Calculated properties

According to PBEsol, Pt$_{3}$Fe in P4/mmm (under uniaxial strain of +1.6% in the [001] direction) has a volume of 14 Å³ per atom. When unstrained Pt3Fe (Pm-3m) is measured, the volume is 14.42 Å³/atom (diffraction).
At the LDA level, Hg3Cd3Sb4 in P-42m (at 6 GPa) (remark: doubtful) shows a density of electronic states g(E) within roughly 0.2 eV on either side of the Fermi level of 0.296 states/eV per atom.